Computed values

MACE-MPA-0+D3(BJ) (machine-learned potential) predicts that rhombohedral YSc$_{4}$N$_{5}$ (space group #166) (remark: without LO-TO splitting) has a top optical phonon of 648 cm-1.

Experimentally, unstrained CdSe (zincblende, F-43m) has a zone-centre TO phonon of 169 cm⁻¹ (300 K). Stillinger-Weber (force field) predicts that zinc-blende CdSe (space group F-43m) (-1.5% biaxial strain in the (111) plane) (remark: without LO-TO splitting) has a top optical phonon of 265 cm-1.

Measurements on TiO2 (rutile, P42/mnm) find a highest zone-centre phonon of 826 cm⁻¹ (Raman). DFT (PBEsol) gives orthorhombic TiO$_{2}$ (space group #62) (remark: without LO-TO splitting) a top optical phonon of 1006 cm-1.

DFT (PBE) gives a two-dimensional crystal of SbI$_{3}$ (remark: without LO-TO splitting) a top optical phonon of 171 cm-1.

DFT (PBEsol) predicts that SrBiO2I (space group Cmcm) (-0.5% biaxial strain in the (010) plane) (remark: without LO-TO splitting) has a top optical phonon of 526 cm-1.

DFT (LDA) gives rutile WO$_{2}$ (remark: without LO-TO splitting) a top optical phonon of 772 cm-1.

When unstrained MgO (rocksalt, Fm-3m) is measured, the highest zone-centre phonon is 396 cm⁻¹ (single crystal, 300 K, infrared spectroscopic ellipsometry). DFT (PBEsol) predicts that MgO (biaxial ε$_{∥}$ = +1%, (001) plane) (remark: without LO-TO splitting) has a top optical phonon of 416 cm-1.

Experiment gives MoSe2 (2H, P63/mmc) a highest zone-centre phonon of 353 cm⁻¹ (few layers, film, 2 layers, 300 K, confocal Raman). rev-vdW-DF2 gives 3R-MoSe2 (space group R3m) (-0.75% biaxial strain in the (0001) plane) (remark: without LO-TO splitting) a top optical phonon of 340 cm-1.